La3TlO5 (space group No. 166); r2SCAN; net moment: 0.00 μB/atom
PdCd15Te15 (space group No. 7); r2SCAN; shear modulus: 14 GPa; Young's modulus: 37 GPa
(111) cubic AlPt3 surface; BEEF-vdW, on RPBE's structures; adsorption energy of H by BEEF-vdW: -0.40 eV; adsorption energy of OH by BEEF-vdW: -0.13 eV; adsorption energy of H less that of OH by BEEF-vdW: -0.27 eV
(110) ZnMgO2 surface (space group No. 122); r2SCAN; surface energy: 1.34 J/m2
AuCu3Cs4Si4S12 (space group No. 5); r2SCAN+rVV10; shear modulus: 7 GPa; Young's modulus: 17 GPa
ZnO (space group Immm), (100) surface; r2SCAN; work function: 4.71 eV; vs experimental value: ZnO (P63mc): work function 4.4 eV ((100) face, 100 K, photoemission)
MoWO6 (space group No. 4); HSE06; computed least direct gap: 3.17 eV; computed band gap with spin-orbit coupling: 3.09 eV
HoCuIn (space group P-62m); r2SCAN; volume: 20.5 Å³/atom
(11-22) PbAs2O6 surface (space group No. 162); r2SCAN; surface energy: 0.56 J/m2
B2TeO6 (space group No. 148); HSE06; computed band gap: 5.16 eV
(101) Ir8Sc7K15O30 surface (space group No. 12); r2SCAN; surface energy: 0.77 J/m2
PbRh2Lu (space group No. 225); PBEsol; volume: 17.8 Å³/atom